## W3Mo2O15 (R3c)
r2SCAN+U+rVV10 results
density: 6.37 g/cm³
formation energy ΔEcp relative to the most competing phases: 20 meV/atom

## monoclinic Cs2C2O4 (P21/c)
r2SCAN+rVV10 results
atomic volume: 19 A^3/atom
observed: volume 19.46 Å³/atom (diffraction)

## tetragonal Rh7AsP3 (P4/nmm)
r2SCAN meta-GGA results
magnetic moment per atom: 0.0 μB/atom

## trigonal Sr2KNClF (P3m1)
HSEsol results
ΔHf: -2.0 eV atom⁻¹